Computed values

CuMn2BiTe4 in Cm, no. 8, (010) biaxial strain, ε = +1.5%
functional: PBE
largest atomic spin magnetic moment: 4.156 Bohr magnetons
strain energy Es: 2.342 meV per atom
mean in-plane normal stress in the tension-positive convention: 0.764 GPa

CuZnFeF6 in P42nm, no. 102
functional: PBE+U
largest atomic spin magnetic moment: 3.930 Bohr magnetons

V2GeO5 in Cmc21
functional: PBE+U
largest atomic spin magnetic moment: 1.890 Bohr magnetons

Ba2GdInSe5 in Cmc21
functional: PBE+U
largest atomic spin magnetic moment: 6.870 Bohr magnetons

Nb4Mn5Fe3 in Amm2
functional: PBE
largest atomic spin magnetic moment: 1.200 Bohr magnetons

AgFe4V3O12 in C2/m, no. 12
functional: r²SCAN
largest atomic spin magnetic moment: 4.030 Bohr magnetons

Gd2AuGa7 in P4mm, no. 99
functional: PBE+U
largest atomic spin magnetic moment: 6.940 Bohr magnetons

Pb2FeNbO6 in Pmm2
functional: PBE
remark: doubtful
largest atomic spin magnetic moment: 3.920 Bohr magnetons
observed: PbFe0.5Nb0.5O3 (alloy, rhombohedral perovskite, R3): ordered moment = 0.8 μB (polycrystal, for Fe, 77 K, neutron diffraction)

MnBr2, sheet, +1.5% biaxial strain in its plane
functional: r2SCAN0
largest atomic spin magnetic moment: 4.628 Bohr magnetons

KCrSe2 in R3m, on the lattice of KTiSe2
functional: PBE
largest atomic spin magnetic moment: 3.308 Bohr magnetons

LiFePO4 in Pnma, -0.8% biaxial strain in the (100) plane
functional: PBE
remark: not the ground state
largest atomic spin magnetic moment: 3.601 Bohr magnetons
strain energy Es: 0.895 meV per atom
mean in-plane normal stress in the tension-positive convention: -1.408 GPa
observed: unstrained LiFePO4 (Pnma): ordered moment = 4.09 μB (for Fe)

titanium(III) bromide (TiBr3), 2D slab, strained +1.5% along both in-plane axes
functional: LDA
largest atomic spin magnetic moment: 0.841 Bohr magnetons
strain energy Es: 2.193 meV per atom
average in-plane stress σ2D (+ tensile, − compressive): 0.611 N/m